{"formula": "chalcopyrite copper aluminum ditelluride", "xc": "PBE", "formation energy from the elements [eV/atom]": -0.3}
{"formula": "Al2Mn3Si3O12 garnet", "xc": "revPBE", "remark": "in its own antiferromagnetic order", "total magnetic moment per atom [μ_B/atom]": 0.0}
{"formula": "NaOsO3", "sg": "Pnma", "xc": "LDA", "elastic constant C33 [GPa]": 266, "elastic constant C44 [GPa]": 65.6, "elastic constant C66 [GPa]": 73.8}
{"formula": "In2Zn3S6", "sg": "P3m1, trigonal", "xc": "LAK", "volume per atom [Å³ per atom]": 22, "measured": "volume = 22.29 Å³/atom (diffraction)"}
{"formula": "NaCl-type terbium nitride", "xc": "MS2", "elastic constant C33 [GPa]": 350, "elastic constant C44 [GPa]": 124, "elastic constant C66 [GPa]": 124}
{"formula": "cubic Laves phase Co2Ta", "xc": "PBEsol", "cell parameter a [angstrom]": 6.643, "measured": "a = 6.759 Å (MgCu2 type (C15), X-ray diffraction)"}
{"formula": "hexagonal LaBr3", "sg": "P63/m", "xc": "LAK", "volume per atom [Å³ per atom]": 33, "measured": "volume = 30.98 Å³/atom (diffraction)"}
{"formula": "Ba2RbP5O15", "sg": "Pc, monoclinic", "xc": "revPBE+D3", "volume per atom [Å³ per atom]": 15, "measured": "volume = 14.94 Å³/atom (173 K, diffraction)"}
{"formula": "zinc-blende indium arsenide", "sg": "F-43m, cubic", "xc": "AM05", "remark": "without LO-TO splitting", "highest optical phonon frequency at Γ [cm⁻¹]": 207, "measured": "highest zone-centre phonon = 218.7 cm⁻¹ (zinc blende, 300 K, micro-Raman backscattering)"}
{"formula": "Ta4Ba5O15", "sg": "P-3m1, trigonal", "xc": "B3LYP", "volume per atom [Å³ per atom]": 15, "measured": "volume = 14.29 Å³/atom (298 K, diffraction)"}
{"formula": "rock-salt europium selenide", "sg": "Fm-3m, cubic", "xc": "r2SCAN", "shear modulus (isotropic average) [GPa]": 34.1, "isotropic Young's modulus [GPa]": 82.2, "aggregate Poisson's ratio": 0.205, "elastic constant C11 [GPa]": 121, "elastic constant C12 [GPa]": 9.3, "elastic constant C13 [GPa]": 9.3, "measured": "C11 = 116 GPa (cubic, 77 K), C12 = 12 GPa (cubic, 77 K)"}
{"formula": "aluminum oxychloride (AlOCl)", "sg": "Pmmn, orthorhombic", "xc": "revPBE", "remark": "it relaxed far from the starting structure", "cell parameter a [angstrom]": 3.192, "b lattice parameter [angstrom]": 3.690, "lattice constant c [angstrom]": 10.122, "measured": "a = 3.61, b = 3.62, c = 7.67 Å (diffraction, on the paper's own axes)"}
{"formula": "α-manganese sulfate", "xc": "PBEsol", "remark": "in its own antiferromagnetic order", "total magnetic moment per atom [μ_B/atom]": 0.0}
{"formula": "rock-salt CaO", "sg": "Fm-3m", "xc": "BEEF-vdW", "longitudinal sound speed [km/s]": 7.80, "transverse elastic wave velocity [km/s]": 4.74, "θ_Debye [K]": 642, "measured": "longitudinal speed of sound = 8.118 km/s (rock salt, 298 K, Hill average of single-crystal constants, ultrasonic pulse), transverse speed of sound = 4.928 km/s (rock salt, single crystal, 298 K, Hill average from single-crystal constants, ultrasonic pulse), Debye temperature = 674.4 K (rock salt, single crystal, 298 K, from elastic constants, Hill average from single-crystal constants)"}
{"formula": "bismuthinite (Bi2S3)", "sg": "Pnma", "xc": "rVV10", "shear modulus (isotropic average) [GPa]": 16.5, "isotropic Young's modulus [GPa]": 43.0, "aggregate Poisson's ratio": 0.306, "elastic constant C11 [GPa]": 45.7, "elastic constant C12 [GPa]": 24.9, "elastic constant C13 [GPa]": 22.3, "measured": "Young's modulus = 41.5 GPa"}
{"formula": "rock-salt sodium fluoride", "xc": "r2SCAN+D4", "shear modulus (isotropic average) [GPa]": 36.0, "isotropic Young's modulus [GPa]": 88.6, "aggregate Poisson's ratio": 0.233, "elastic constant C11 [GPa]": 121, "elastic constant C12 [GPa]": 22.2, "elastic constant C13 [GPa]": 22.2, "measured": "shear modulus = 31.2 GPa (isotropic average of measured elastic constants), Young's modulus = 76 GPa, Poisson's ratio = 0.24 (cubic, polycrystal, 293 K), C11 = 97 GPa (NaCl type, single crystal, 300 K), C12 = 24.4 GPa (rock-salt)"}
{"formula": "Lu7CsS11", "sg": "Cmce, orthorhombic", "xc": "MS2", "volume per atom [Å³ per atom]": 25, "measured": "volume = 25.13 Å³/atom (293 K, diffraction)"}
{"formula": "rubidium cobalt fluoride (RbCoF3)", "sg": "Pm-3m, cubic", "xc": "PBE+U", "formation energy from the elements [eV/atom]": -2.6}
{"formula": "L12 Pd3Fe", "xc": "RPBE", "Fe spin magnetic moment ms [Bohr magnetons]": 3.41, "Pd spin magnetic moment ms [Bohr magnetons]": 0.35, "measured": "ordered moment = 2.7 μB (Cu3Au type, for Fe), ordered moment = 0.51 μB (Cu3Au type, for Pd, 300 K, neutron diffraction and magnetization)"}
{"formula": "hexagonal Laves phase zirconium dialuminide", "xc": "optB88-vdW", "volume per atom [Å³ per atom]": 18}
{"formula": "thenardite (sodium sulfate)", "xc": "B3LYP", "calculated minimum vertical gap between the valence and conduction bands [eV]": 7.19}
{"formula": "C15 Fe2Y", "sg": "Fd-3m, cubic", "xc": "LAK", "Y spin magnetic moment ms [Bohr magnetons]": 0.71, "Fe spin magnetic moment ms [Bohr magnetons]": 2.93, "measured": "ordered moment = 1.77 μB (MgCu2 type, for Fe)"}
{"formula": "RhSn2", "sg": "I4/mcm", "xc": "PBE", "volume per atom [Å³ per atom]": 20, "measured": "volume = 19.25 Å³/atom (diffraction)"}
{"formula": "nickel orthosilicate spinel", "xc": "revPBE+D3", "remark": "D3 may have made this false", "formation energy from the elements [eV/atom]": -1.5, "measured": "formation enthalpy = -1390 kJ/mol (powder, 298.15 K)"}
{"formula": "NiAs-type SnPt", "sg": "P63/mmc, hexagonal", "xc": "HSE06", "cell parameter a [angstrom]": 4.122, "lattice constant c [angstrom]": 5.471, "measured": "a = 4.1, c = 5.43 Å (NiAs type)"}
{"formula": "bixbyite-type thallium(III) oxide", "xc": "PBE+D3", "formation energy from the elements [eV/atom]": -0.7, "measured": "formation enthalpy = -390.6 kJ/mol (298 K)"}
{"formula": "CsCl-type cesium bromide", "xc": "r2SCAN+rVV10", "shear modulus (isotropic average) [GPa]": 11.2, "isotropic Young's modulus [GPa]": 27.8, "aggregate Poisson's ratio": 0.244, "elastic constant C11 [GPa]": 33.5, "elastic constant C12 [GPa]": 10.4, "elastic constant C13 [GPa]": 10.4, "measured": "shear modulus = 8.8 GPa, Young's modulus = 22.7 GPa (polycrystal, 260 K, Hill average computed from single-crystal elastic constants), Poisson's ratio = 0.259 (polycrystal, 300 K, Hill average computed from single-crystal elastic constants), C11 = 30 GPa (single crystal, 298 K, adiabatic), C12 = 8.07 GPa (CsCl type, single crystal, 298 K)"}
{"formula": "barium copper sulfur fluoride (BaCuSF)", "sg": "P4/nmm, tetragonal", "xc": "MS2", "volume per atom [Å³ per atom]": 19}
{"formula": "HgTlCl3", "sg": "Pnma, orthorhombic", "xc": "HSE06+D3", "remark": "D3 may have made this false", "calculated energy gap [eV]": 3.8, "measured": "band gap = 2.74 eV (single crystal, 292 K, optical absorption edge)"}
{"formula": "cubic titanium tetrabromide", "xc": "HSE06+D3", "volume per atom [Å³ per atom]": 33, "measured": "volume = 35.67 Å³/atom (diffraction)"}
{"formula": "beta-Mo2Bi2O9", "xc": "r2SCAN", "crystal cohesive energy [eV/atom]": 5.04}
{"formula": "strontiofluorite (strontium fluoride)", "case": "r2SCAN-optimized structure", "xc": "QSGW", "calculated energy gap [eV]": 13.4}